{"formula": "LiCuNiF5", "sg": "C2/c", "xc": "r²SCAN+U", "largest atomic moment [μB]": 1.74, "magnetisation [T]": 0.00, "lead of parallel spins over the best other order [meV per magnetic atom]": -4}
{"formula": "VO2", "sg": "I4/mmm", "xc": "r²SCAN+U", "largest atomic moment [μB]": 0.68, "magnetisation [T]": 0.00, "lead of parallel spins over the best other order [meV per magnetic atom]": -10.7}
{"formula": "PbMnCl6", "sg": "R-3", "xc": "r²SCAN+U", "largest atomic moment [μB]": 4.43, "magnetisation [T]": 0.00, "lead of parallel spins over the best other order [meV per magnetic atom]": -17.2}
{"formula": "GaCr4Se8", "sg": "Imm2", "xc": "PBE", "largest atomic moment [μB]": 2.68, "magnetisation [T]": 0.45, "size of the spin polarisation at Fermi level [%]": 96, "lead of parallel spins over the best other order [meV per magnetic atom]": 18.3}
{"formula": "Ta2VCo3", "sg": "P63/mmc", "xc": "r²SCAN", "remark": "the magnetic order is undecided", "largest atomic moment [μB]": 0.31, "magnetisation [T]": 0.19, "size of the spin polarisation at Fermi level [%]": 26, "lead of parallel spins over the best other order [meV per magnetic atom]": 2.4}
{"formula": "Li4CoO4", "sg": "Cmcm", "xc": "r²SCAN+U", "largest atomic moment [μB]": 3.03, "magnetisation [T]": 0.00, "lead of parallel spins over the best other order [meV per magnetic atom]": -35}
{"formula": "Ni", "sg": "Fm-3m", "xc": "r²SCAN", "largest atomic moment [μB]": 0.81, "magnetisation [T]": 0.82, "size of the spin polarisation at Fermi level [%]": 76, "lead of parallel spins over the best other order [meV per magnetic atom]": 92, "expt.": "ordered moment = 0.6 μB (for Ni, reduced to saturation at 0 K), saturation magnetisation = 0.6083 T (fcc, 288 K, from measured specific magnetization and density)"}
{"formula": "ordered Ba0.5Sr1.5NbMoO6", "sg": "P4/n", "xc": "r²SCAN", "largest atomic moment [μB]": 1.35, "magnetisation [T]": 0.00, "size of the spin polarisation at Fermi level [%]": 0.0, "lead of parallel spins over the best other order [meV per magnetic atom]": -178}